| formula | symmetry | observed | method | calculated band gap Eg [eV] |
|---|---|---|---|---|
| SrCuBi | P6₃/mmc, No. 194 | - | DFT-r2SCAN | 0.00 |
| Hg₃SeS₂ | C2, No. 5 | - | DD-r2SCANH with spin-orbit coupling | 2.30 |
| Rb2MgWO2(AsO4)2 | P1 | - | DFT-r2SCAN | 3.55 |
| KScSe₄ | P4/nbm, No. 125 | - | DFT-HSE06 | 0.90 |
| K₂HgGeTe₄ | I4̄2m, No. 121 | - | DFT-r2SCAN | 0.59 |
| Ga₂₄ZrSi₇C₈N₂₄ | Cm, No. 8 | - | r2SCANh | 3.54 |
| ZnHfO₃ | R3̄c, No. 167 | - | DD-RSH-CAM with spin-orbit coupling | 6.39 |
| Tl2ZrI6 | R-3 | - | DFT-HSE06 | 2.51 |
| ZnIn2SnO6 | Ibca | - | DD-RSH-CAM with spin-orbit coupling | 3.98 |
| pyrochlore Lu₂Ti₂O₇ | - | - | DFT-HSE06 | 4.32 |
| Ag₂CdSiS₄ | I4̄, No. 82 | Ag2CdSiS4 (Pmn21): band gap 2.56 eV (powder, diffuse reflectance) | DFT-HSE06 | 2.42 |
| 3R-AgFeO₂ | - | optical gap 1.82 eV (3-layer polytype, powder, diffuse reflectance) | DFT-HSE06 | 2.17 |